First-principles data

K2CdSiTe4 [I-42m] by BEEF-vdW (remark: without LO-TO splitting) -> top optical phonon 325 cm-1
Ni7Al [I4/mmm] by EAM (force field) (remark: without LO-TO splitting) -> top optical phonon 362 cm-1
Y3Pd2Al [P4/mmm] by PET-OMat-S (machine-learned potential) (remark: without LO-TO splitting) -> top optical phonon 231 cm-1
wurtzite BP [P6_3mc] by PBEsol (remark: without LO-TO splitting) -> top optical phonon 810 cm-1; vs observed: BP (zinc blende, F-43m): highest zone-centre phonon 794 cm⁻¹ (300 K, Raman scattering)
CsH2SI [Pmma], on the lattice of RbH2SI by r2SCAN (remark: without LO-TO splitting) -> top optical phonon 2503 cm-1
Ti2InS [R3m] by SevenNet-l3i5 (machine-learned potential) (remark: without LO-TO splitting) -> top optical phonon 384 cm-1
LuScTe2BrCl [Pmm2], +3% biaxial strain in the (001) plane by HSE06+D3 (remark: without LO-TO splitting) -> top optical phonon 265 cm-1
scheelite CaWO4, -3% uniaxial strain along [001] by r2SCAN (remark: without LO-TO splitting) -> top optical phonon 927 cm-1; vs observed: unstrained CaWO4 (I41/a): highest zone-centre phonon 910 cm⁻¹ (spontaneous Raman)
CrIr3 [Pm-3m] by vdW-DF2 (remark: without LO-TO splitting) -> top optical phonon 155 cm-1
γ′-Ni3Al, +3.6% biaxial strain in the (110) plane, other dimensions held by SevenNet-l3i5 (machine-learned potential) (remark: without LO-TO splitting) -> top optical phonon 285 cm-1
SrSiO3 [P2_12_12_1] by rigid-ion Morse (force field) (remark: without LO-TO splitting) -> top optical phonon 973 cm-1
PdAg2 [P-3m1], on the lattice of PdZn2 by SevenNet-0 (machine-learned potential) (remark: without LO-TO splitting) -> top optical phonon 248 cm-1